{"compound": "Sr2Mn7F18", "space_group": "P-1", "method": "DFT (r2SCAN)", "magnetic moment [μB/atom]": 0.18}
{"compound": "Mn2BiAsO6", "space_group": "Cmc2_1", "method": "DFT (r2SCAN)", "magnetic moment [μB/atom]": 0.00}
{"compound": "CoRh", "space_group": "P-6m2", "method": "DFT-PBE", "magnetic moment [μB/atom]": 1.24}
{"compound": "LuGd2Ru4Ge4", "space_group": "Immm", "method": "PBE+U", "magnetic moment [μB/atom]": 1.30}
{"compound": "Hg3Ni3B4O12", "space_group": "R3", "method": "DFT (r2SCAN)", "magnetic moment [μB/atom]": 0.09}
{"compound": "L11 CoPt", "method": "DFT-PBE", "magnetic moment [μB/atom]": 1.06, "measured": "CoPt (P4/mmm): net moment 1.2 μB/atom"}
{"compound": "Ru3HgC", "space_group": "Pm-3m", "system": "-3% uniaxial strain along [110], other dimensions held", "method": "rev-vdW-DF2", "remark": "doubtful", "magnetic moment [μB/atom]": 0.00}
{"compound": "AgCrTiS4", "space_group": "P2/m", "system": "on the lattice of AgCrHfS4", "method": "DFT-PBEsol", "magnetic moment [μB/atom]": 0.43}
{"compound": "AgV3Co2O8", "space_group": "P-1", "method": "PBE+U", "magnetic moment [μB/atom]": 0.14}
{"compound": "CrTiS4", "space_group": "Cmmm", "method": "DFT-PBE", "magnetic moment [μB/atom]": 0.34}
{"compound": "MnCo", "space_group": "Pm-3m", "system": "-3% biaxial strain in the (111) plane", "method": "DFT (LDA)", "magnetic moment [μB/atom]": 1.92}
{"compound": "FeBrCl", "space_group": "P4/nmm", "method": "SCAN", "magnetic moment [μB/atom]": 1.33}